* Cd3SSeTe [Cm]: DFT (PBE) V/N 30.5 Å³/atom
* B2 MnPd: DFT (PBE) (remark: not the ground state) V/N 15.2 Å³/atom [measured: volume 15.63 Å³/atom (diffraction)]
* Ni3PtGe4 [No. 6], (001)-plane biaxial strain: +1.5%: PET-OMat-S (machine-learned potential) E_strain 3.462 meV/atom, mean biaxial stress (tension positive) 2.513 GPa
* Be4HgTe5 [No. 82]: vdW-DF-cx (remark: doubtful: it includes the strain energy of another functional's geometry) formation energy per atom -0.30 eV per atom
* Ag3As [No. 25]: DFT (PBEsol) DOS near EF (about ±0.2 eV) 0.298 states/eV per atom, mean Fermi speed 7.699 10⁵ m/s
* Sn2Ge3SSe4 [Cm], +1% biaxial strain in the (001) plane: DFT (r2SCAN) longest Ge bond length in the first coordination shell 3.446 Å, strain component in the direction normal to (001) -0.739 %
* Ga2InP2As [No. 156], P = 2 GPa: LDA+SOC (remark: doubtful: the gap is so narrow that the bands may be crossed or inverted) computed energy gap 0.09 eV
* delta′-NbN [No. 194], (0001)-plane biaxial strain: +2%: rSCAN V/N 11.2 Å³/atom [measured: unstrained NbN (P63/mmc): volume 10.55 Å³/atom (diffraction)]
* LaTaO4 [P-4m2]: GW (G0W0 from PBE) computed minimum vertical band gap 3.838 eV
* ordered InP0.5As0.5 [No. 6], ordered, space group Pm, 56% unlike pairs: DFT (PBEsol) energy difference ΔE with respect to the Pm arrangement having 44% dissimilar-atom pairs -1.892 meV/atom
* Zn3Pb2S4Se [No. 160]: DFT (PBE) (remark: doubtful: it includes the strain energy of another functional's geometry) formation energy per atom -0.55 eV per atom
* BaCaRu2O6 [I-42m]: DFT (PBE) DOS near EF (about ±0.2 eV) 0.434 states/eV per atom, spin polarization P close to the Fermi level -45.65 %, maximum site-projected spin moment 1.325 μB
* brucite (MgH2O2), +2.25% shear deformation between [0001] and [1-100]: MACE-MPA-0+D3(BJ) (machine-learned potential) E_strain 0.404 meV/atom, shear stress component 0.694 GPa
* TiNbSi4 [No. 22], P = 2.5 GPa: DFT (PBEsol) DOS near EF (about ±0.2 eV) 0.258 states/eV per atom
* RuMoSi [No. 216]: DFT (PBEsol) ρ 7.852 g/cm³, ⟨dNN⟩ 2.491 Å, unit-cell parameter a 5.753 Å, mean distance d_avg of the 8 nearest atoms from the Ru site 2.491 Å
* GaAlN2 [R3m]: DFT-LDA computed energy gap 2.84 eV
* Hf2SrSnO6 [No. 123], P = 3 GPa: PET-OMat-S (machine-learned potential) elastic constant C44 72.56 GPa
* ordered Ta0.5Nb0.5P [No. 44], (001)-plane biaxial strain: +1.5%: DFT (PBEsol) V/N 15.7 Å³/atom
* Sn2ZnCdO6 [No. 146], ε_[11-20] = -1%, uniaxial: PET-OMAD-S (machine-learned potential) V/N 12.1 Å³/atom
* ZnS [No. 194]: DFT (PBE) formation energy per atom -0.68 eV per atom [measured: ZnS (zinc blende, F-43m): formation enthalpy -49.2 kcal/mol (298 K)]
* NbYO4 [No. 115], P = 4 GPa: DFT (PBEsol) V/N 11.0 Å³/atom [measured: NbYO4 (C2/c) at ambient pressure: volume 12.36 Å³/atom (diffraction)]
* rock-salt LaS, P = 1 GPa: r2SCAN+D4 V/N 24.9 Å³/atom [measured: LaS (Fm-3m) at ambient pressure: volume 25.08 Å³/atom (diffraction)]
* Hg4SSe2Te [No. 156]: PET-OMAD-S (machine-learned potential) bulk elastic modulus 48 GPa
* NiCoPt6 [P4mm]: DFT (PBEsol) (remark: not the ground state) DOS near EF (about ±0.4 eV) 1.433 states/eV per atom, maximum site-projected spin moment 2.034 μB